Computed values

rock-salt calcium monoselenide, at 6 GPa; optB88-vdW; electron effective mass: 0.36 m_e
Y-Ga compound YGa₂ (P6/mmm, #191); LAK; volume: 21.5 Å³/atom [observed: volume = 21.10 Å³/atom (diffraction)]
ordered YAs₀.₇₅P₀.₂₅ (Pm-3m, #221); LDA; formation energy: -1.64 eV/atom
rock-salt rubidium fluoride, at 1 GPa; PBEsol; volume: 21.3 Å³/atom [observed: RbF (Fm-3m) at ambient pressure: volume = 22.43 Å³/atom (diffraction)]